According to PBE, InScN2 (P3m1) has a crystal density of 5.097 g cm⁻³, an average nearest-neighbour interatomic distance of 2.132 Å, a lattice constant a of 3.565 Å, a unit-cell edge length c of 5.558 Å and an average distance from the Sc site to its 4 nearest neighbors of 2.124 Å.
At the SevenNet-0 (machine-learned potential) level, tetragonal barium calcium niobium oxide BaCaNb2O6 (P4/mmm) (remark: without LO-TO splitting) shows an ω_max(Γ) of 651 1/cm.
According to PBEsol, trigonal scandium oxide Sc2O3 (P-3m1) has a lowest zone-centre optic mode frequency (negative when imaginary) of 187.1 1/cm.
At the PBEsol level, orthorhombic BaCaNI (Pmm2) shows an E_form of -1.1 eV atom⁻¹.
According to PBE+D3(BJ), trigonal TaWS3Se (P3m1) (ε_biax = +1% in the (0001) plane) has a perpendicular strain ε⊥ along the (0001) normal of -0.256 %.
At the LDA level, a sheet of InNbS3 (+1.5% biaxial strain in its plane) shows a strain-induced change in total energy of 3.221 meV atom⁻¹ and a mean in-plane stress (σxx + σyy)/2 (negative in compression) of 1.602 N/m.
At the MACE-MPA-0 (machine-learned potential) level, an ultrathin sheet of tungsten sulfide WS2 (+4.5% uniaxial strain along the shortest lattice vector, other dimensions fixed) shows a lowest zone-centre optic mode frequency (negative when imaginary) of 250.8 1/cm.
According to PET-OMat-S+D3(BJ) (machine-learned potential), chalcopyrite CdSiAs2 ((001) biaxial strain, ε∥ = +4.5%, ε⊥ = 0) has a strain-induced change in total energy of 39.67 meV atom⁻¹ and a mean biaxial stress (tension positive) of 5.295 GPa.
According to TPSS, trigonal sodium silver iodide Na2AgI3 (P-3m1) has a directional harmonic mean hole mass ⟨1/mh*⟩⁻¹ of 0.938 m_0.
At the PBEsol level, orthorhombic strontium calcium titanium oxide SrCaTi2O6 (Cmcm) shows an E_form of -3.3 eV atom⁻¹.
According to LDA, hexagonal BN (P63/mmc) (NiAs-type input structure) has a calculated minimum direct band gap of 5.135 eV. As measured, BN (hexagonal layered, P63/mmc) has a smallest direct gap of 6.36 eV (film, 300 K, photocurrent excitation spectroscopy).
According to PBEsol, SrAl2TiO6 (P4/mmm) (on the lattice of SrAl2HfO6) has a calculated minimum direct band gap of 0.869 eV.
At the PBEsol level, cubic PbTiO3 (Pmmm initial structure) shows an E_form of -2.4 eV atom⁻¹. In the lab, PbTiO3 (distorted CaTiO3 type, P4mm) shows a formation enthalpy of -286.5 kcal/mol, or -2.485 eV/atom (298 K).
At the PBE+D3(BJ) level, trigonal WMoS2Se2 (P3m1) (remark: without LO-TO splitting) shows an ω_max(Γ) of 439 1/cm.
According to PET-OMAD-S (machine-learned potential), Rb4Au7Sn2 (R-3m) (+0.75% biaxial strain in the (11-20) plane) has a mean atomic volume of 30 Å³/atom. When unstrained Rb4Au7Sn2 (R-3m) is measured, the volume is 29.88 Å³/atom (diffraction).
At the r2SCAN+D3(BJ)-ATM level, monoclinic titanium tin telluride TiSnTe4 (P2/m) (uniaxial [010] strain of -1%) shows a mean density of states in a window of roughly ±0.2 eV centred on EF of 0.359 states/eV per atom, a strain-induced change in total energy of 0.659 meV atom⁻¹ and an applied uniaxial stress (σ > 0 for tension) of -0.790 GPa.
At the rigid-ion Morse (force field) level, cuprite Cu2O (ε_biax = -1.2% in the (001) plane) shows a strain-induced change in total energy of -0.285 meV atom⁻¹ and a mean biaxial stress (tension positive) of 0.283 GPa.
At the LAK level, rhombohedral SnGe4SeTe4 (R3m) (remark: doubtful: it includes the strain energy of another functional's geometry) shows an E_form of 0.0 eV atom⁻¹.
According to PBE, rhombohedral Cd-Pb compound Cd3Pb (R-3m) has a mean density of states in a window of roughly ±0.2 eV centred on EF of 0.377 states/eV per atom and a Fermi velocity averaged over the Fermi surface of 9.942 10⁵ m/s.
At the MACE-MPA-0 (machine-learned potential) level, monoclinic Li2TaSbN4 (C2/m) shows a lowest zone-centre optic mode frequency (negative when imaginary) of -116.5 1/cm.
According to MACE-MPA-0 (machine-learned potential), InAlGa2Sb4 (Cm) has a θD from the mean sound velocity of 226.1 K.
According to rSCAN, rhombohedral gold aluminum nitride AuAlN2 (R3m) has a mean density of states in a window of roughly ±0.2 eV centred on EF of 0.585 states/eV per atom and a Fermi velocity averaged over the Fermi surface of 2.871 10⁵ m/s.
According to GFN1-xTB (tight binding), orthorhombic Ge9C (Imm2) has a mean atomic volume of 22 Å³/atom.
According to PET-MAD-S 1.6 (machine-learned potential), tetragonal potassium copper niobium nitride KCuNbN2 (P-4m2) (ε_biax = -0.8% in the (100) plane) has a strain-induced change in total energy of 0.701 meV atom⁻¹ and a mean biaxial stress (tension positive) of -0.782 GPa.